CuBe<sub>2</sub>O<sub>2</sub>F (R-3m) / r²SCAN / volume: 8.4 A^3/atom
ScInF6 (P2/c) / r²SCAN / volume: 15.2 A^3/atom
CsPaO3 (R-3) / r²SCAN+rVV10 / volume: 21.4 A^3/atom
gamma-Ga / r²SCAN / volume: 18.2 A^3/atom; vs experiment: volume 18.63 Å³/atom (220 K, diffraction)
NaSmTe2 (R-3m) / r²SCAN+rVV10 / volume: 32.3 A^3/atom
InGeSbO<sub>6</sub> (P312) / r²SCAN / volume: 11.3 A^3/atom
cubic antiperovskite Li<sub>3</sub>OCl / r²SCAN+rVV10 / volume: 11.3 A^3/atom
Nb<sub>2</sub>SnSb<sub>3</sub> (Cm) / r²SCAN / volume: 23.0 A^3/atom